DFT results

crystal, symmetry, theory, result, observed
orthorhombic IrSbS, Pca21, DFT (r2SCAN), elastic constant (C44) 84.3 GPa; elastic constant (C55) 79.8 GPa; elastic constant (C66) 84.9 GPa, -
orthorhombic Fe3Pt, Cmcm, DFT (r2SCAN), net magnetic moment 2.3 μB/atom, Fe0.75Pt0.25 (Pm-3m): saturation moment per atom 2.15 μB
monoclinic B4TeO8, C2/c, DFT (r2SCAN), nearest neighbours (B–O) 1.41 Å; nearest neighbours (Te–O) 1.95 Å, -
antiperovskite Mn3IrN, Pm-3m, r2SCAN+SOC, magnetic anisotropy constant 9.25 MJ/m³; magnetic anisotropy energy 1.2 meV per magnetic atom, -